First-principles data

At the r2SCAN level, TiNF in Pmn21 (no spin) shows a V/N of 11 Å³/atom.
According to r2SCAN, Ru₂PaY₂ in Immm, #71 has a V/N of 23 Å³/atom.
According to LDA, θ-CuAl2 in I4/mcm has a V/N of 14 Å³/atom. Experimentally, it has a volume of 14.96 Å³/atom (diffraction).
At the PBEsol level, ZnGa3 in Pm-3m shows a V/N of 17 Å³/atom.
At the HSE06 level, NbPO2N2 in I41md shows a V/N of 10 Å³/atom.
According to r²SCAN+rVV10, HfEr₂S₅ in C2/m, #12 has a V/N of 24 Å³/atom.
At the HSE06 level, Ga₂Ir₃Ta₂HfLi₃Si in Imm2, #44 shows a V/N of 14 Å³/atom.
According to r²SCAN+U, Pt₂PdNi₃O₉ in P3̄, #147 has a V/N of 10 Å³/atom.
At the r²SCAN+rVV10 level, NbKTe₂ in P31m, #157 shows a V/N of 29 Å³/atom.
At the r2SCAN level, Ti6Nb2CN7 in Imm2 shows a V/N of 10 Å³/atom.
According to r2SCAN, Pa₁₂GaIn₃N₂₄ in Cm, #8 has a V/N of 14 Å³/atom.
At the r2SCAN level, Ni₂SrKH₆ in Fm3̄m, #225 shows a V/N of 10 Å³/atom.